cubic ZrV2O7 (Pa-3): calculated and measured properties

Band gap: calculated: DFT-r2SCAN 2.98 eV; GLLB-SC 4.49 eV; DD-r2SCANH with spin-orbit coupling 5.17 eV; r2SCAN+U 3.01 eV; DD-RSH-CAM with spin-orbit coupling 5.94 eV; G0W0 with spin-orbit coupling 4.65 eV; GW (G0W0@r2SCAN) 4.65 eV; DFT-HSE06 4.14 eV | lab: 2.05 eV (optical gap, ceramic, 298 K, UV-vis absorption)
Bulk modulus: calculated: r2SCAN+U 76 GPa; DFT-r2SCAN 77 GPa | lab: 17 GPa (high-pressure synchrotron X-ray powder diffraction)
Density: calculated: DFT-HSE06 2.88 g/cm³; DFT-r2SCAN 2.86 g/cm³; r2SCAN+U 2.86 g/cm³ | lab: 3.0223 g/cm³ (cubic, ceramic, 300 K, XRD Rietveld refinement)
Static dielectric constant: calculated: DFT-HSE06 17.8; DFT-r2SCAN 16.8 | lab: 15.8 (ceramic, 298 K, above 10 MHz, excluding ionic relaxation and grain-boundary polarisation)
Lattice constant a: calculated: DFT-r2SCAN 8.914 Å; DFT-HSE06 8.888 Å | lab: 8.752 Å (cubic, ceramic, 298 K, X-ray diffraction); 8.773 Å (cubic, ceramic, 300 K, XRD Rietveld refinement); 8.76 Å; 8.779 Å (300 K, synchrotron X-ray powder diffraction)
Highest zone-center phonon (calculated without LO-TO splitting): calculated: DFT-r2SCAN 1046 cm⁻¹; DFT-HSE06 1072 cm⁻¹ | lab: 1023 cm⁻¹ (powder, 295 K, Raman)